Computed values

| Compound | Space group | System | Method | Remark | Result | experiment |
|---|---|---|---|---|---|---|
| BC3N | R3m | - | r2SCAN | - | compression modulus 140 GPa | - |
| Cd₉Sb₄As₂ | C2/m, monoclinic | - | HSE06+D3 | - | mass density 7.11 g/cm3 | - |
| KNaBa2CrRu2TaO12 | Cmme | - | r2SCAN | - | shear modulus G 113 GPa; elastic modulus 280 GPa | - |
| ordered GaSb₀.₅P₀.₅ | I4̄2d, tetragonal | - | r2SCAN | - | electronic part of the relative permittivity at the r²SCAN level 12.23 | - |
| V₂CuS₄ | Cm, monoclinic | - | r2SCAN | - | formation energy per atom -0.93 eV per atom | - |
| Fe₅Si₂B(1 0 0) slab | I4/mcm, tetragonal | - | r2SCAN | - | vacuum work function 4.64 eV | - |
| Al₂PdBaO₅ | C2, monoclinic | - | r2SCAN | - | computed bandgap energy 0.84 eV | - |
| Ta₃TiO₈ | Immm, orthorhombic | - | PBEsol | - | mass density 8.72 g/cm3; decomposition energy (negative if stable) 42 meV/atom; DOS(E_F) 0.42 per eV per atom | - |
| InTi2RuO5 | Pm | - | r2SCAN+U | - | formation energy per atom -2.48 eV per atom | - |
| Hf₂GeO₆ | P2₁/c, monoclinic | no spin | r2SCAN | - | formation energy per atom -3.11 eV per atom | - |
| PtC | F-43m | - | r2SCAN+rVV10 | - | formation energy per atom 0.91 eV per atom | - |
| Li4CoFeS4 | P-42m | - | r2SCAN | - | magnetic moment 0.00 μB per atom | - |
| MgCuO₂ | I4₁/amd, tetragonal | - | r2SCAN | - | magnetic moment 0.00 μB per atom | - |
| Au2IrWSe6 | P21/m | - | r2SCAN+rVV10 | - | mass density 9.49 g/cm3; decomposition energy (negative if stable) 95 meV/atom; E_coh 4.25 eV per atom; DOS(E_F) 0.09 per eV per atom | - |
| Cu₄Si₃ | R3̄m, rhombohedral | - | r2SCAN | - | formation energy per atom 0.09 eV per atom | - |
| Pb₃Mg₄Na₄ | Pmmm, orthorhombic | - | r2SCAN | - | volume 27.7 Å^3/atom | - |
| silver gallium sulfide | I4/mcm, tetragonal | - | HSE06 | - | computed direct band gap 1.32 eV | AgGaS2 (I-42d): band gap = 2.7 eV (77 K, photoluminescence excitation) |
| Os₅Re₄B | P6̄m2, hexagonal | no spin | r2SCAN | - | volume 13.5 Å^3/atom | - |
| bismuth niobate | Imm2, orthorhombic | - | r2SCAN | - | magnetic moment 0.00 μB per atom | - |
| Sc₂PtS₄ | P4/ncc, tetragonal | - | r2SCAN+rVV10 | - | mass density 4.94 g/cm3; E_coh 5.47 eV per atom | - |
| Na4Ni5O10 | P-1 | (2-21) surface | r2SCAN | - | γ_surf 0.59 J m-2 | - |
| Cs2Cr3Se4 | Cm | - | r2SCAN | the magnetic order is undecided | magnetic moment 0.00 μB per atom | - |
| thiospinel nickel cobalt sulfide | - | - | r2SCAN | - | magnetic moment 0.00 μB per atom | - |
| Ca2MoCu | Pmc21 | - | r2SCAN | - | formation energy per atom 0.02 eV per atom | - |